Computed values

crystal  symmetry  method  remark  ratio of bulk to shear moduli (K/G)  speed of longitudinal sound waves [km/s]  v$_{t}$ [km/s]  Debye sound velocity v$_{D}$ [km/s]  Debye temperature [K]  minimum lattice thermal conductivity κ$_{min}$ [W/m·K]  experiment
cubic Ba$_{2}$OsH$_{6}$  Fm$\bar{3}$m  r2SCAN  -  2.13  3.54  1.90  2.12  259  0.69  -
BaZr4(PO4)6  R-3  r2SCAN  -  1.32  5.99  3.68  4.06  490  1.2  -
cubic Sr$_{7}$La  Fm$\bar{3}$m  r2SCAN  metallic, and in good metals electrons carry most of the heat  1.65  2.92  1.69  1.88  147  0.24  -
tetragonal Ni$_{3}$Cu  I4/mmm  r2SCAN  metallic, and in good metals electrons carry most of the heat  2.32  5.90  3.08  3.45  466  1.4  -
orthorhombic Ti$_{2}$C  Pnma  r2SCAN  metallic, and in good metals electrons carry most of the heat  1.79  8.06  4.56  5.07  638  1.7  -
rhombohedral Ni  R$\bar{3}$m  r2SCAN  metallic, and in good metals electrons carry most of the heat  2.09  6.15  3.33  3.71  504  1.5  Ni (Fm-3m): longitudinal speed of sound = 5.6 km/s (approximate), transverse speed of sound = 3 km/s (polycrystal, 295 K), mean speed of sound = 3.367 km/s (Debye average of CRC Handbook measured speeds); Ni (fcc, Fm-3m): Debye temperature = 375 K (mean value)
Fe5Pd6Pt  Immm  r2SCAN  metallic, and in good metals electrons carry most of the heat  2.69  5.01  2.50  2.80  346  0.96  -
cubic Fe$_{2}$Al$_{3}$Si  Fd$\bar{3}$m  r2SCAN  metallic, and in good metals electrons carry most of the heat  1.43  7.43  4.47  4.94  628  1.7  -